Compound	Symmetry	System	experiment	Method	Calculated band-gap energy [eV]
tetragonal GaInLi2Te4	I-4	-	-	DD-r²SCANH	2.83
trigonal Ge4Si3Sn5	P3m1	-	-	sX-LDA	0.00
tetragonal Se5SnZn4	I-4	-	-	B3LYP	2.47
tetragonal ordered In0.75Ga0.25As	P-4m2	-	In0.75Ga0.25As (alloy, F-43m): band gap 0.57 eV (13 K, photoluminescence)	LC-ωPBE	5.05
cubic SnTi3	Pm-3m	+1.6% biaxial strain in the (001) plane, other dimensions held	-	DFT (r2SCAN)	0.00
rock-salt CaTe	Fm-3m	at 1.5 GPa	CaTe (Fm-3m) at ambient pressure: optical gap 4.1 eV	QSGW	3.15
PdTeSe	Pmn21	-	-	sX-LDA	0.00
orthorhombic CN6O	Pnma	at 4 GPa	-	DFT-LDA	3.28